Calculated properties

When TeSe2 [C2/m] is calculated with rVV10, the volume is 28.6 Å³ per atom. When InGa3P3As [Amm2, orthorhombic] ([001] axis strained uniaxially by -0.5%) is calculated with GFN1-xTB (tight binding), the volume is 23.4 Å³ per atom. When the Mg-Cu-In compound Mg3Cu2In [P4/mmm, tetragonal] ((001) in-plane biaxial strain of -1.5%) is calculated with DFT-PBEsol, the volume is 17.2 Å³ per atom. We ran r2SCAN+rVV10 on HfSeTe [P3m1, trigonal] (pressurized to 4.5 GPa) and found that its volume is 25.2 Å³ per atom. We ran BEEF-vdW on La2Ag2SiAl [P3m1] and found that its volume is 25.0 Å³ per atom. When Ga2Y2BN5 [Imm2, orthorhombic] is calculated with DFT-r2SCAN, the volume is 12.5 Å³ per atom. When the Fe-Pd-Pt compound Fe4PdPt3 [I4/mmm, tetragonal] is calculated with r2SCAN+rVV10, the volume is 13.7 Å³ per atom. We ran GFN1-xTB (tight binding) on In5NP2As2 [R3m, rhombohedral] and found that its volume is 24.9 Å³ per atom. We ran DFT (LDA) on Nb5Ge (niobium germanide) [Cmmm, orthorhombic] and found that its volume is 16.7 Å³ per atom. We ran DFT-PBEsol on chalcopyrite ZnGeP2 and found that its volume is 19.6 Å³ per atom. When ZnGeP2 (I-42d) is measured, the volume is 20.05 Å³/atom (diffraction). We ran DFT-r2SCAN on KRbLaYS4 [P2/m, monoclinic] and found that its volume is 28.5 Å³ per atom. When Sc2RuNi [P4/mmm] (at 20 GPa) is calculated with SevenNet-0 (machine-learned potential), the volume is 14.5 Å³ per atom. When BaLaZn3In [P3m1] is calculated with DFT-PBEsol, the volume is 25.9 Å³ per atom. When PtNiGe [P4/nmm] is calculated with AM05, the volume is 13.4 Å³ per atom. When the Ta-Re compound TaRe [Pm-3m, cubic] is calculated with DFT (LDA), the volume is 15.6 Å³ per atom. We ran DFT (LDA) on AgSbS [C2/m] (remark: doubtful: it relaxed to a cell whose proportions differ from the given one's by over 8%) and found that its volume is 22.1 Å³ per atom. When the W-Pt compound WPt2 [Immm, orthorhombic] (pressurized to 8 GPa) is calculated with HISS, the volume is 14.5 Å³ per atom. We ran vdW-DF2 on CsRb5C2O6F2 [Pm] and found that its volume is 20.1 Å³ per atom. We ran DFT-r2SCAN on LiGaSSe [I212121, orthorhombic] ((010) in-plane biaxial strain of -2%) and found that its volume is 21.1 Å³ per atom. When CaFe2Si2 (calcium iron silicide) [I4/mmm, tetragonal] ([100] axis strained uniaxially by -2%) is calculated with DFT-HSE06 (remark: doubtful), the volume is 16.6 Å³ per atom. When NaLiCuPS4 [I-4, tetragonal] is calculated with r2SCAN+D3(BJ), the volume is 19.0 Å³ per atom. When rock-salt SrSe ((001) in-plane biaxial strain of -3.6%) is calculated with PET-MAD-S 1.6 (machine-learned potential), the volume is 28.9 Å³ per atom. In experiments on unstrained SrSe (Fm-3m), the volume is 30.23 Å³/atom (diffraction). We ran DFT-HSE06 on Mg2Cd2S3Se [R3m] and found that its volume is 24.9 Å³ per atom. We ran DFT-r2SCAN on TaMoInC (tantalum molybdenum indium carbide) [P-6m2, hexagonal] and found that its volume is 15.1 Å³ per atom.